Simulation summary

trigonal K₃NaS₂O₈ [P3̄m1] (5 GPa) was studied in DFT-PBE, where its calculated min. direct gap equals 6.346 eV.
2H-CuInO2 [P63/mmc] (-3% biaxial strain in the (0001) plane, other dimensions held) was studied in PBE+D3, where its energy difference ΔE with respect to the unstrained lattice equals 20.49 meV per atom and its avg. in-plane stress (+ = tension) equals -7.968 GPa.
Within GW (G0W0 from PBE), anatase-type SnO₂ ((001) biaxial strain, ε = +2.4%) is found to have a calculated bandgap of 2.9 eV. Measurements on unstrained SnO2 (tetragonal) find a band gap of 3.6 eV (bulk value).
Within DFT-PBEsol, monoclinic Al₈C₃Sn₃ [C2/m] is found to have a formation energy from the elements of 0.2 eV atom⁻¹.
tetragonal InLiO [P4/mmm] was studied in DFT (LDA), where its lowest zone-centre optic mode frequency (negative when imaginary) equals 80.53 cm^-1.
orthorhombic AlB₃N₃Sb [Pmm2] was studied in PBE+D3(BJ) (remark: doubtful), where its DOS near E_F (about ±0.2 eV) equals 0.116 states/eV per atom.
MgGd2IrO6 [P21/c] was studied in PBE+U, where its volume equals 12 A^3/atom.
In4GaPSb4 [Cm] was studied in MACE-MPA-0 (machine-learned potential), where its isotropic shear modulus μ (Hill approximation) equals 19.51 GPa, its Young's modulus E in the Hill approximation equals 51.12 GPa, its VRH Poisson's ratio equals 0.310, its hardness (Vickers, empirical estimate) equals 2.947 GPa, its polycrystalline longitudinal elastic wave velocity v_l equals 3.641 km s⁻¹ and its S-wave velocity of the polycrystalline material equals 1.911 km s⁻¹.
Within rigid-ion Morse (force field), tetragonal CaSrTi₂O₆ [P4mm] ((001) biaxial strain, ε = +1.5%) (remark: doubtful) is found to have a volume of 12 A^3/atom.
AgCu2Al [P3m1] was studied in PET-MAD-S 1.6 (machine-learned potential), where its isotropic shear modulus μ (Hill approximation) equals 28.16 GPa, its Young's modulus E in the Hill approximation equals 78.36 GPa, its C11 equals 212.1 GPa, its C12 equals 84.72 GPa, its C13 equals 73.47 GPa and its C33 equals 195.8 GPa.
orthorhombic Mn₂PAs [Pmn2₁] ((001) biaxial strain, ε = -3%) was studied in MACE-MPA-0 (machine-learned potential), where its volume equals 12 A^3/atom.
rhombohedral VWC₂ [R3̄m] (with the lattice vectors of TaWC₂) was studied in DFT-PBEsol, where its mean nearest-neighbour (NN) spacing equals 2.188 angstrom and its V-site bond length averaged over the 6 nearest neighbours equals 2.180 angstrom.
Within DFT (LDA), tetragonal RhIn₃ [P4₂/mnm] is found to have a lattice parameter a of 6.929 angstrom, a c of 7.051 angstrom, a calculated density of 8.778 g/cm3 and a mean nearest-neighbour (NN) spacing of 2.626 angstrom. When it is measured, a = 6.983, c = 7.111 Å (single crystal, single-crystal XRD).
orthorhombic Ba₂CaTi₃O₉ [Amm2] ((001) biaxial strain, ε = -0.75%) was studied in rigid-ion Morse (force field) (remark: doubtful), where its volume equals 12 A^3/atom.
Within rVV10, WMoTe4 [P-6m2] (-1.6% uniaxial strain along [1-100]) is found to have a calculated min. direct gap of 0.877 eV.
Within MACE-MPA-0 (machine-learned potential), tetragonal InGaScAs₃ [I4mm] (remark: without LO-TO splitting) is found to have a highest phonon wavenumber at q = 0 (without LO–TO splitting) of 239 cm^-1.